According to r²SCAN+U+rVV10, high-temperature tetragonal La₂NiO₄ has a formation energy of -3.0 eV per atom.
At the r2SCAN level, F₆KTc (No. 148) shows a formation energy of -2.6 eV per atom.
At the r²SCAN+D3 level, SbO2 (P2/c) shows a formation energy of -1.4 eV per atom. When Sb2O4 (phase not stated) is measured, the formation enthalpy is -213 kcal/mol (298 K).
At the r2SCAN level, Cs₂P₂Pt (No. 12) shows a formation energy of -0.5 eV per atom.
At the r2SCAN level, BeH₄O₄Sr (No. 4) shows a formation energy of -1.9 eV per atom.
At the r²SCAN+rVV10 level, BeP₂O₆ (beryllium metaphosphate) (No. 15) shows a formation energy of -2.5 eV per atom.
At the r²SCAN+rVV10 level, As₄Ba₃La₂ (No. 63) (spin polarization neglected) shows a formation energy of -1.5 eV per atom.
At the PBE level, Cl₆Cs₂LuNa double perovskite (No. 225) shows a formation energy of -2.2 eV per atom. As measured, it has a formation enthalpy of -2390 kJ/mol (ideal cryolite (elpasolite), cubic, single crystal, 298 K, solution calorimetry with thermochemical cycle).
At the r²SCAN+rVV10 level, AsAuBiCs (No. 20) shows a formation energy of -0.3 eV per atom.
According to r2SCAN, B₂Co₃Ho (No. 191) has a formation energy of -0.4 eV per atom.
At the HSE06 level, CaO₇W₂ (No. 149) shows a formation energy of -2.4 eV per atom.
According to r2SCAN, CoIrOs₂Re₄ (No. 38) has a formation energy of -0.1 eV per atom.
At the r²SCAN+rVV10 level, C₉K (No. 12) shows a formation energy of 0.0 eV per atom.
According to r²SCAN+rVV10, CsSb2O3Br (R3m) has a formation energy of -1.6 eV per atom.
At the r2SCAN level, AlCaZn (No. 194) shows a formation energy of -0.3 eV per atom.
At the r2SCAN level, B₆Tl (No. 221) shows a formation energy of 0.2 eV per atom.